compound, symmetry, case, functional, volume per atom [A^3/atom], experiment
YCu3As2, P-3m1, -, DFT (LDA), 15, -
Ta2NiRh, P2/m, 4 + 4 superlattice, DFT-r2SCAN, 15, -
L10 TaIr, -, -, DFT-r2SCAN, 16, TaIr (Pmma): volume = 15.47 Å³/atom (diffraction)
MgSnO3 (magnesium metastannate), Cmcm, -, rigid-ion Morse (force field), 11, -
hexagonal close-packed palladium, -, -, DFT-r2SCAN, 15, Pd (Fm-3m): volume = 14.71 Å³/atom (diffraction)
HfZrCN, P-3m1, 4 + 4 superlattice, PET-OMat-S (machine-learned potential), 12, -
RhSiS, P2_1/c, -, DFT-r2SCAN, 16, -
Ta4W2TiAl, P4/mmm, 2 + 2 superlattice, MS-B86bl, 17, -